DFT results

Li6Si2O7 in P-42_1m | r²SCAN | cell volume per atom: 10 Å³/atom [measured: volume = 9.68 Å³/atom (diffraction)]
PdB2O4 in I-42d | r²SCAN | cell volume per atom: 9 Å³/atom [measured: volume = 9.24 Å³/atom (diffraction)]
NH4MnAs3S6 in R3 | r²SCAN | cell volume per atom: 18 Å³/atom [measured: volume = 17.63 Å³/atom (93 K, diffraction)]
Ba4Bi2O9 in P-1 | r²SCAN | cell volume per atom: 18 Å³/atom
Cr2ZrO8 in P-3m1 | r²SCAN+rVV10 | cell volume per atom: 14 Å³/atom
pyrochlore Cd2Ta2O7 | r²SCAN | cell volume per atom: 13 Å³/atom [measured: volume = 12.71 Å³/atom (diffraction)]
TaO(PO4) in Pnma | r²SCAN | cell volume per atom: 15 Å³/atom [measured: TaO(PO4) (P21/c): volume = 14.08 Å³/atom (diffraction)]
Zn2OS in I-42d | r²SCAN | cell volume per atom: 15 Å³/atom
ZnCN2 in R-3m | r²SCAN | cell volume per atom: 11 Å³/atom [measured: ZnCN2 (I-42d): volume = 13.16 Å³/atom (293 K, diffraction)]
CuGaTeSe in I2_12_12_1 | r²SCAN+rVV10 | cell volume per atom: 24 Å³/atom
Mg2Al17 in R-3m | r²SCAN | cell volume per atom: 18 Å³/atom
LiBeP in P4/nmm | r²SCAN | cell volume per atom: 13 Å³/atom [measured: volume = 13.15 Å³/atom (diffraction)]
CuPtPS2 in Cmc2_1 | r²SCAN | cell volume per atom: 17 Å³/atom
InGeO3 in P-31m | r²SCAN | cell volume per atom: 15 Å³/atom
AlOF in Pnma | r²SCAN | cell volume per atom: 10 Å³/atom
RbCeS2 in R-3m | r²SCAN+rVV10 | cell volume per atom: 30 Å³/atom [measured: volume = 29.77 Å³/atom (293 K, diffraction)]
CeNiC2 in Amm2 | r²SCAN | cell volume per atom: 13 Å³/atom
CaTeO4 in Pbcn | r²SCAN | cell volume per atom: 14 Å³/atom [measured: CaTeO4 (Pna21): volume = 16.87 Å³/atom (293 K, diffraction)]
inverse spinel MgGa2O4 in Imma | r²SCAN | cell volume per atom: 10 Å³/atom
Ag2HgGeTeSe3 in Cm | r²SCAN+rVV10 | cell volume per atom: 27 Å³/atom
MnGa2Cl8 in Pc | r²SCAN+U+rVV10 | cell volume per atom: 26 Å³/atom
CdAl4O7 in C2/c | r²SCAN | cell volume per atom: 12 Å³/atom
K4Zr5O12 in P-3m1 | r²SCAN | cell volume per atom: 15 Å³/atom [measured: volume = 14.58 Å³/atom (diffraction)]
BeSnN2 in Pna2_1 | r²SCAN | cell volume per atom: 11 Å³/atom